DFT results

compound  symmetry  system  method  remark  result  experiment
SnSi7C2Ge6  Imm2, no. 44  neutral Si vacancy (next to 2 C and 2 Ge), 32-atom cell, from the pure elements  GGA-PBEsol  -  E_form 0.2 eV  -
KHO  P21/c  -  HSE  -  length of lattice vector a 5.736 Å; cell parameter along the b axis 3.960 Å; unit cell dimension c 7.930 Å  a = 5.947 Å (77 K, neutron powder diffraction, on the paper's own axes)
BaCrS2  P4/nmm, no. 129  -  TASK  -  D(E) averaged from about 0.2 eV below to about 0.2 eV above EF 0.124 states/eV per atom; DOS spin polarization near EF 100 %; maximum spin magnetic moment on a single atom 3.847 Bohr magnetons  -
MgScGa  Pnma, no. 62  -  GGA-PBEsol  -  enthalpy of formation -0.4 eV per atom  -
Pt4Pd3Sb (100) surface  I4/mmm, no. 139  6.0 Å film  r²SCAN  -  surface energy per unit area 1.6 J/m2  -
epsilon-Ti2N  -  Ce replacing Ti, 25% Ce  GGA-PBEsol  -  D(E) averaged from about 0.4 eV below to about 0.4 eV above EF 1.185 states/eV per atom  -
Sc6Ir5Pt  Cmmm, no. 65  -  PET-OMAD-S (machine-learned potential)  -  incompressibility 161 GPa  -
NbWTe4  P-3m1, no. 164  neutral Te vacancy (site 4 of 4), 48-atom cell  mBEEF  doubtful: the cells may differ in a second way, such as a distortion that only some of them made, so their differences needn't come from the stated change  D(E) averaged from about 0.4 eV below to about 0.4 eV above EF 0.325 states/eV per atom  -
Pt5Se9Te  P3m1, no. 156  neutral interstitial Te, 45-atom cell  GFN1-xTB (tight binding)  -  D(E) averaged from about 0.4 eV below to about 0.4 eV above EF 0.340 states/eV per atom  -
alpha-GeTe  R3m  Au substituting for Ge, 1 in 16  r²SCAN  doubtful  substitution energy E_sub 0.5 eV  -
Mg3BN3  P63/mmc, no. 194  Se replacing B, 1 in 8  CAM-B3LYP  doubtful  calculated width of the largest electronic gap close to EF 4.469 eV  -
In8SeS7  Pm, no. 6  As replacing S (site 4 of 7), 1 in 14  MACE-MPA-0+D3(BJ) (machine-learned potential)  doubtful: it relaxed to a cell whose proportions differ from the given one's by over 8%  substitution energy E_sub 1.5 eV  -
MnFeS2  P-4m2, no. 115  -  HSEsol  -  D(E) averaged from about 0.2 eV below to about 0.2 eV above EF 0.334 states/eV per atom; DOS spin polarization near EF 96.14 %; maximum spin magnetic moment on a single atom 3.899 Bohr magnetons  -
SrCu2SiS4 (100) surface  I-42m, no. 121  15.3 Å film  HSE  -  surface energy per unit area 0.4 J/m2  -
La3Sn4Bi  I4/mcm  neutral Sn-on-Bi antisite, 32-atom cell, from the pure elements  HSE  doubtful: it includes the strain energy of another functional's geometry  E_form 0.4 eV  -
InSn2  -  (001)-oriented film, about 7 Å thick, with Si for the outermost Sn  HSE  -  calculated bandgap 0.0 eV  -